Simulation summary

Pd₂Sc₂Zn [Immm, #71] by MACE-MPA-0 (machine-learned potential) => formation energy per atom -0.73 eV per atom
Ti4WCu3 [P4/mmm] by PET-OMat-S (machine-learned potential) => lowest Γ-point phonon frequency excluding acoustic modes (imaginary reported as negative) 72.41 cm-1
Ga₂S₂Se [Cc, #9], -3% (001) biaxial strain, out-of-plane dimension fixed by Hartree-Fock => elastic strain energy 11.08 meV per atom, mean biaxial stress (tension positive) -2.493 GPa
Ir₆RhTi [Fm-3m, #225] by DFT-PBEsol => G_Hill 218.1 GPa, aggregate Young's modulus Y (VRH) 540.5 GPa, single-crystal elastic constant C11 562.8 GPa, single-crystal elastic constant C12 237.1 GPa, single-crystal elastic constant C44 265.1 GPa, Poisson's ratio (Hill) 0.239
Al₂InLaSi [I4mm, #107] by DFT-r2SCAN => phonon-limited basal-plane resistivity at room temperature 42.06 μΩ-cm, c-axis electron-phonon resistivity at room temperature 36.54 μΩ-cm, e-ph coupling constant 0.755, mean free path le of conduction electrons at room temperature 4.579 nm
titanite-type CaGe₂O₅ [C2/c, #15] by DFT-PBEsol => ε∞ (isotropic average) 3.886, mean long-wavelength refractive index 1.971
AlCs₂F₆Na [Fm-3m, #225] by DFT (LDA) => average volume per atom 14.8 Å3/atom; vs experiment: AlCs2F6Na (R-3m): volume = 16.42 Å³/atom (diffraction)
ordered Ca₀.₂Sr₀.₈ [R-3m, #166] by PET-OMAD-S (machine-learned potential) (remark: without LO-TO splitting) => highest phonon wavenumber at q = 0 (without LO–TO splitting) 122 cm-1
HfN₂Pt₃Zr₄ [Fmmm, #69] by DFT-r2SCAN => formation energy per atom -0.55 eV per atom
Al₃Au₅ [Cmmm, #65] by vdW-DF-cx => DOS within ~0.2 eV of EF 0.230 states/eV per atom
PbSc [Cmcm, #63] by DFT-r2SCAN => unit-cell edge length a 4.261 angstrom, b-axis lattice constant 11.11 angstrom, lattice parameter c 4.254 angstrom, density ρ 8.320 g cm⁻³, mean NN distance 2.981 angstrom
In₃Ru₆TaZr₂ [Cmmm, #65] by DFT-HSE06 => transverse acoustic velocity vT in polycrystalline form 3.074 km s⁻¹, ΘD (elastic) 401.3 K
Pb₄S₃Se₂Sn [Imm2, #44], -1% equibiaxial strain in (100) by DFT-HSE06 => average volume per atom 27.0 Å3/atom
ZnSnF6 [Fm-3m] by DFT-PBEsol => Poisson's ratio (Hill) 0.335, polycrystalline longitudinal sound velocity 5.806 km s⁻¹, transverse acoustic velocity vT in polycrystalline form 2.890 km s⁻¹, ΘD (elastic) 384.0 K
GaSn₂Zr [I4/mmm, #139] by WC => DOS within ~0.2 eV of EF 0.708 states/eV per atom, average vF 4.484 10⁵ m/s
GaTi₅ [Cmmm, #65] by AM05 => DOS within ~0.2 eV of EF 1.254 states/eV per atom
BeLiN [P6₃/mmc, #194] by PET-OMat-S (machine-learned potential) => average volume per atom 7.8 Å3/atom; vs experiment: BeLiN (P21/c): volume = 8.58 Å³/atom (diffraction)
OZn, +2.4% equibiaxial strain in (10-10) by MACE-MPA-0 (machine-learned potential) => elastic strain energy 7.894 meV per atom, mean biaxial stress (tension positive) 4.230 GPa
InGaAl2N4 [I-4], +3% biaxial strain in the (001) plane by optB86b-vdW => calculated band gap 1.88 eV
HfRh₂Zn [Fm-3m, #225] by MS0 => DOS within ~0.2 eV of EF 0.125 states/eV per atom
ordered AlSeCl₀.₅Br₀.₅ [Cm, #8] by rVV10 => average electron effective mass 0.43 m_0
AtCd₂P [I-42d, #122] by TASK => calculated minimum direct energy gap 2.074 eV
Ir₂MoZn [P4/mmm, #123] by vdW-DF-cx (remark: without LO-TO splitting) => highest phonon wavenumber at q = 0 (without LO–TO splitting) 249 cm-1
Al₃CoNiRu [P4mm, #99], +2% equibiaxial strain in (110) by DFT-PBEsol => DOS within ~0.2 eV of EF 0.413 states/eV per atom, elastic strain energy 11.62 meV per atom, mean biaxial stress (tension positive) 7.402 GPa